NiAs-type titanium monosulfide, uniaxial strain ε = -0.5% along [0001] by PET-OMAD-S (machine-learned potential) → volume 14.2 Å³/atom; vs measured: unstrained TiS (P63/mmc): volume 15.18 Å³/atom (diffraction)
ZrOS (P-4m2) by PET-OMAD-S+D3(BJ) (machine-learned potential) (remark: doubtful: it relaxed to a cell whose proportions differ from the given one's by over 8%) → volume 17.5 Å³/atom; vs measured: ZrOS (P213): volume 15.40 Å³/atom (diffraction)
Si7Ge4Sn3 (Cm), under biaxial strain of +1.2% in the (010) plane by optB88-vdW → volume 25.0 Å³/atom
Mo2HfN3 (C2/m), uniaxial strain ε = +1.6% along [010] by PBE → volume 10.8 Å³/atom
InSc2N3 (C2/m), C2/m-ordered, unlike-pair fraction 44% by MACE-MPA-0 (machine-learned potential) → volume 11.9 Å³/atom
AlB3N4 (Imm2), under an applied pressure of 2 GPa by GFN1-xTB (tight binding) (remark: doubtful: it relaxed to a cell whose proportions differ from the given one's by over 8%) → volume 10.3 Å³/atom
Nb2TaHf3C6 (P-3m1), under biaxial strain of -2.4% in the (11-20) plane by PBE → volume 11.4 Å³/atom
Zr9Mn7Tl2In12 (Fm-3m) by PBE → volume 20.5 Å³/atom
SnPb3F10 (Pmmm) by PET-MAD-S 1.6 (machine-learned potential) → volume 13.9 Å³/atom
Ti3VSi4 (Pm) by PBE → volume 14.5 Å³/atom
GaIn3Sb4 (P-43m) by LDA → volume 32.2 Å³/atom
AlGaAs2 (Cm), under biaxial strain of -1.6% in the (100) plane by PBEsol → volume 22.4 Å³/atom
AgTaO3 (silver tantalate) (C2/c) by PET-OMAD-S (machine-learned potential) → volume 15.7 Å³/atom; vs measured: AgTaO3 (R3c): volume 12.10 Å³/atom (diffraction)
ZrHf3O8 (P1), under biaxial strain of -0.75% in the (001) plane by PBE → volume 11.2 Å³/atom
ScAlO3 (scandium aluminate) (R32) by revPBE → volume 10.5 Å³/atom; vs measured: ScAlO3 (Pnma): volume 9.30 Å³/atom (293 K, diffraction)
Zn2SSe (P3m1), under biaxial strain of +0.75% in the (0001) plane by Stillinger-Weber (force field) → volume 21.6 Å³/atom